{"compound": "cubic germanium telluride", "space_group": "Fm-3m", "experiment": "GeTe (R3m): shear modulus 23.4 GPa (ultrasonic pulse-echo time of flight), Poisson's ratio 0.27 (resonant ultrasound spectroscopy at room temperature); GeTe (rhombohedral, R3m): Young's modulus 58.5 GPa (ceramic, 300 K, derived from ultrasonic sound velocities)", "method": "PET-MAD-S 1.6 (machine-learned potential)", "VRH shear modulus G [GPa]": 37.43, "E_Hill [GPa]": 89.69, "elastic stiffness c11 [GPa]": 148.0, "elastic stiffness c12 [GPa]": 0.24, "elastic stiffness c44 [GPa]": 22.86, "ν (Hill average)": 0.198}
{"compound": "ordered Hf0.5Ti0.5N", "space_group": "P4/mmm", "method": "DFT (PBE)", "V/N [Å^3/atom]": 10.7}
{"compound": "Pb3Si5C4", "space_group": "P3m1", "method": "PET-OMat-S (machine-learned potential)", "V/N [Å^3/atom]": 17.7}
{"compound": "MnFe2Pt3Ni6", "space_group": "Pmm2", "system": "+3.6% biaxial strain in the (100) plane", "method": "DFT (PBEsol)", "V/N [Å^3/atom]": 12.3}
{"compound": "manganese sulfide (MnS)", "space_group": "I-4m2", "experiment": "MnS (α, Fm-3m): ordered moment 5 μB (for Mn, 4.2 K)", "method": "AM05", "maximum spin magnetic moment on a single atom [Bohr magnetons]": 3.996}
{"compound": "ordered RuGe0.5Si0.5", "space_group": "P4/mmm", "system": "(110)-plane biaxial strain: +2%, cell clamped out of plane", "method": "DFT (PBE)", "DOS near EF (about ±0.2 eV) [states/eV per atom]": 0.188, "strain energy per atom [meV per atom]": 15.87, "mean biaxial stress (tension positive) [GPa]": 8.792}
{"compound": "BiSc2SbSe4Te2", "system": "isolated sheet", "method": "DFT (PBE)", "remark": "doubtful", "E_vac − E_CBM [eV]": 3.22}
{"compound": "Ti2Ag", "space_group": "I4/mmm", "system": "at 3 GPa", "method": "DFT (PBEsol)", "ΔV/V [%]": -2.287}
{"compound": "lanthanum yttrium oxide (LaYO3)", "space_group": "P3m1", "method": "MACE-MPA-0+D3(BJ) (machine-learned potential)", "ΔEf [eV atom⁻¹]": -3.69}
{"compound": "CrTa2N3", "space_group": "P-6", "method": "DFT (PBEsol)", "V/N [Å^3/atom]": 10.4}
{"compound": "PbSi4C5", "space_group": "R3m", "method": "PET-OMat-S (machine-learned potential)", "elastic stiffness c44 [GPa]": 107.5}
{"compound": "Sn3S4Se2", "space_group": "C2/m", "system": "C2/m ordered phase, 50% dissimilar pairs", "method": "PBE+D3(BJ)", "ΔEf [eV atom⁻¹]": -0.49}
{"compound": "rutile iridium oxide", "method": "DFT (PBEsol)", "DOS near EF (about ±0.2 eV) [states/eV per atom]": 0.477, "isotropically averaged Drude plasma energy [eV]": 3.918, "free-carrier plasma energy in the ab plane [eV]": 4.222, "Drude plasma frequency for light polarized along c [eV]": 3.225, "⟨ρλ⟩ (orientational average) [10⁻¹⁶ Ω m²]": 11.89, "resistivity–mean free path product in the basal plane [10⁻¹⁶ Ω m²]": 10.66}
{"compound": "indium monoselenide (InSe)", "space_group": "I4/mcm", "method": "DFT (PBEsol)", "lowest q = 0 optical phonon frequency ν_opt (minus sign if imaginary) [cm-1]": -43.58}
{"compound": "gallium arsenide (GaAs)", "system": "+1% equibiaxial strain in (110)", "experiment": "unstrained GaAs (F-43m): volume 22.59 Å³/atom (diffraction)", "method": "PBE+D3", "V/N [Å^3/atom]": 24.2}
{"compound": "ordered Sn0.125Ge0.125Si0.75", "space_group": "R3m", "method": "RPBE", "ΔEf [eV atom⁻¹]": 0.08}
{"compound": "Mn2Ba3S8", "space_group": "R-3m", "method": "DFT (PBEsol)", "remark": "not the ground state", "ΔEf [eV atom⁻¹]": -1.21}
{"compound": "tantalum ditelluride (TaTe2)", "system": "isolated sheet", "method": "DFT (PBEsol)", "lowest q = 0 optical phonon frequency ν_opt (minus sign if imaginary) [cm-1]": 96.23}
{"compound": "V2MnAg2F14", "space_group": "C2/m", "method": "PBE+U", "magnetization M [μB/atom]": 0.37}
{"compound": "Cd5MgS6", "space_group": "P31m", "system": "[0001] axis strained by +3%, remaining dimensions unchanged", "method": "DFT (r2SCAN)", "harmonic mean of the directional hole effective masses [m_0]": 0.483, "strain energy per atom [meV per atom]": 5.917, "uniaxial normal stress (compression negative) [GPa]": 2.771}
{"compound": "Ni6PdFe", "space_group": "P4/mmm", "system": "+1.5% equibiaxial strain in (001)", "method": "PET-OMat-S (machine-learned potential)", "V/N [Å^3/atom]": 11.6}
{"compound": "C14 Mg2Ca", "method": "r2SCAN+D3(BJ)", "DOS near EF (about ±0.4 eV) [states/eV per atom]": 0.612}
{"compound": "cubic perovskite strontium molybdate(IV)", "method": "PBEsol+U", "DOS near EF (about ±0.2 eV) [states/eV per atom]": 0.355}
{"compound": "GaBiLi2O4", "space_group": "P-3m1", "method": "DFT (PBEsol)", "V/N [Å^3/atom]": 13.6}